DFT results

| Formula | Space group | Case | Functional | Remark | Result | expt. |
|---|---|---|---|---|---|---|
| beta-ZrSi | - | Si-site Ge (Ge_Si), 1 in 12 | r²SCAN | - | substitution energy E_sub 0.28 eV | - |
| delafossite AgInO2 | - | - | HISS | - | computed largest Eg near the Fermi energy 2.529 eV; computed HOMO-LUMO energy gap ΔEHL 2.529 eV | band gap 2.05 eV (3-layer polytype, powder, diffuse reflectance) |
| monoclinic H2MnAsO5 | C2/c, monoclinic | neutral vacancy on the H sublattice (V_H), 36-atom cell, from the pure elements | GGA-PBEsol | not the ground state | E_f 1.39 eV | - |
| tetragonal YbOs2Si2 | I4/mmm, tetragonal | - | r²SCAN | - | lattice parameter along the a axis 4.181 Å; lattice constant c 9.559 Å | a = 4.115, c = 9.616 Å |
| (001)-oriented monoclinic GeSiO4 surface | P2_1/c, monoclinic | 4.7 Å film | HSE06@PBE | - | CBM depth below vacuum 3.16 eV | - |
| monoclinic Rh4Ge3Si | Pm, monoclinic | Ge-site Al (Al_Ge) (site 3 of 3), 1 in 12 | r²SCAN | - | average DOS within approximately ±0.4 eV of the Fermi level 0.406 states/eV per atom | - |
| triclinic TaW3S5Se3 | P1, triclinic | neutral vacancy on the Se sublattice (V_Se) (site 1 of 3), 24-atom cell, from the pure elements | N12 | doubtful: it includes the strain energy of another functional's geometry | E_f 3.29 eV | - |
| CoPd | - | (0001) film, about 8 Å thick ({111} on the underlying cubic axes), with Pt for the outermost Pd | GGA-PBEsol | - | average DOS within approximately ±0.2 eV of the Fermi level 1.018 states/eV per atom; spin polarisation near the Fermi level -60.05 %; highest spin magnetic moment among all atomic sites 1.876 Bohr magnetons | - |
| (010)-oriented orthorhombic Nb3MoRu surface | Cmcm, orthorhombic | 16.1 Å film | GGA-PBEsol | - | average DOS within approximately ±0.2 eV of the Fermi level 0.869 states/eV per atom | - |
| (100)-oriented monoclinic La3Ni7Cu2 surface | C2/m, monoclinic | 4.1 Å film | r²SCAN | - | surface energy 1.32 J m-2 | - |
| (100)-oriented orthorhombic Ga2AlSb3 surface | Cmc2_1, orthorhombic | 19.4 Å film | TASK | - | ionization energy 4.75 eV | - |
| tetragonal Hf4FeGa | P4/mcc, tetragonal | - | DFT-LDA | - | average DOS within approximately ±0.4 eV of the Fermi level 1.094 states/eV per atom | - |
| (001)-oriented tetragonal Ni4S surface | P-42_1c, tetragonal | 10.0 Å film | PET-OMat-S (machine-learned potential) | - | surface energy 1.70 J m-2 | - |
| Li3ClI2 | Imm2 | (100) surface, 4.3 Å film | BEEF-vdW | - | ionization energy 7.05 eV | - |
| rhombohedral RbKSr2I6 | R3, rhombohedral | neutral vacancy on the Sr sublattice (V_Sr) (site 2 of 2), 30-atom cell | PBE0-1/3 | - | computed largest Eg near the Fermi energy 3.676 eV; computed HOMO-LUMO energy gap ΔEHL 1.912 eV; net magnetic moment of the simulation cell (spin only) 2 Bohr magnetons; highest spin magnetic moment among all atomic sites 0.549 Bohr magnetons | - |
| NbV4Pt5 | P4/mmm | Au substituting for Pt (site 3 of 3), 20% Au | HISS | - | average DOS within approximately ±0.4 eV of the Fermi level 0.452 states/eV per atom | - |
| trigonal AuAl | P-31m, trigonal | Al-site Cd (Cd_Al), 1 in 18 | HSE03 | - | average DOS within approximately ±0.4 eV of the Fermi level 0.200 states/eV per atom | - |
| rhombohedral Ga7N3As4 | R3, rhombohedral | - | PET-OMAD-S (machine-learned potential) | - | bulk modulus B0 98 GPa | - |
| tetragonal Ba2Au3Sn4Ge | P-4m2, tetragonal | neutral vacancy on the Au sublattice (V_Au) (5-fold site), 30-atom cell, from the pure elements | r²SCAN | - | E_f 1.43 eV | - |
| hexagonal Zr2FeAl3 | P6_3/mmc, hexagonal | Al-site Ni (Ni_Al), 1 in 18 | GAM | not the ground state | average DOS within approximately ±0.4 eV of the Fermi level 0.948 states/eV per atom; spin polarisation near the Fermi level -8.88 %; net magnetic moment of the simulation cell (spin only) 10.96 Bohr magnetons; highest spin magnetic moment among all atomic sites 2.246 Bohr magnetons | - |
| (110)-oriented tetragonal Y4TaN5 surface | I4, tetragonal | 5.3 Å film | HSE | doubtful: it includes the strain energy of another functional's geometry | surface energy 1.85 J m-2 | - |
| monoclinic TiVN | P2_1/c, monoclinic | - | MS-B86bl | doubtful: it includes the strain energy of another functional's geometry | E_form -1.06 eV/atom | - |
| (001)-oriented orthorhombic Ta5W6Mo surface | Immm, orthorhombic | 20.3 Å film | r²SCAN | - | average nearest-neighbor distance 2.750 Å; extent of the slab's atomic coordinates along the surface normal 18.15 Å; minimum distance between any two atoms 2.687 Å | - |
| (001)-oriented monoclinic AgAs2 surface | P2_1/c, monoclinic | 3.9 Å film | r²SCAN+D3(BJ) | - | workfunction 5.11 eV | - |